Calculated properties

According to the RPA on the volume (on r2SCAN's orbitals), Ag2SiTe4Zn (I-4) has a volume by the RPA of 29.62 Å³ per atom. Measurements on WCoB (Pnma) find a volume of 10.20 Å³/atom (diffraction). According to the RPA on the volume (on r2SCAN's orbitals), WCoB (Pnma) has a volume by the RPA of 10.19 Å³ per atom. At the the RPA on the volume (on r2SCAN's orbitals) level, H4Li3Pd2 (C2/m) shows a volume by the RPA of 9.11 Å³ per atom. According to the RPA on the volume (on r2SCAN's orbitals), Cs2GeSe3 (C2/m) has a volume by the RPA of 37.07 Å³ per atom. According to the RPA on the volume (on r2SCAN's orbitals), Mg2Si2Th (P4/mmm) has a volume by the RPA of 20.38 Å³ per atom. According to the RPA on the volume (on r2SCAN's orbitals), Cl6Li3Tl (C2/m) has a volume by the RPA of 21.13 Å³ per atom. According to the RPA on the volume (on PBEsol's orbitals), Cl4Na10O3 (I4/mmm) has a volume by the RPA of 18.76 Å³ per atom. At the the RPA on the volume (on PBEsol's orbitals) level, Na4OCl2 (I4/mmm) shows a volume by the RPA of 19.70 Å³ per atom. According to the RPA on the volume (on r2SCAN's orbitals), H2Mg4O5 (P-3m1) has a volume by the RPA of 8.62 Å³ per atom. At the the RPA on the volume (on r2SCAN's orbitals) level, AlFe4Zr (F-43m) shows a volume by the RPA of 13.62 Å³ per atom. Experimentally, Ag2PbP2O7 (P-1) has a volume of 14.17 Å³/atom (diffraction). According to the RPA on the volume (on r2SCAN's orbitals), Ag2PbP2O7 (P-1) has a volume by the RPA of 13.93 Å³ per atom. According to the RPA on the volume (on r2SCAN's orbitals), F5Li2Sb (Cm) has a volume by the RPA of 13.80 Å³ per atom. At the the RPA on the volume (on r2SCAN's orbitals) level, CuInSiTe4 (I-4) shows a volume by the RPA of 30.96 Å³ per atom.